With DFT (PBEsol), we obtain for PdPtGeSi [#31] a volume of 15.3 Å³ per atom. With r2SCAN meta-GGA, we obtain for zincblende gallium phosphide [#216] a volume of 20.3 Å³ per atom. As measured, it has a volume of 20.24 Å³/atom (diffraction). With SevenNet-l3i5 (machine-learned potential), we obtain for gallium lutetium indium oxide (Ga2LuInO6) [#146] a volume of 12.1 Å³ per atom. With MACE-MPA-0 (machine-learned potential), we obtain for zincblende aluminum arsenide [#216] a volume of 23.4 Å³ per atom. Measurements on it find a volume of 22.67 Å³/atom (diffraction). With revPBE, we obtain for V6FeNi [Pm-3] a volume of 12.9 Å³ per atom. With GFN1-xTB (tight binding), we obtain for Ga6P2NAs3 [#157] a volume of 21.3 Å³ per atom. Calculations on BaNCSCl [P21/m] with rev-vdW-DF2 yield a volume of 23.1 Å³ per atom. In the lab, BaNCSCl (P21/m) shows a volume of 23.32 Å³/atom (diffraction). With r²SCAN+rVV10, we obtain for barium strontium silicide (Ba3SrSi8) [#155] a volume of 24.7 Å³ per atom.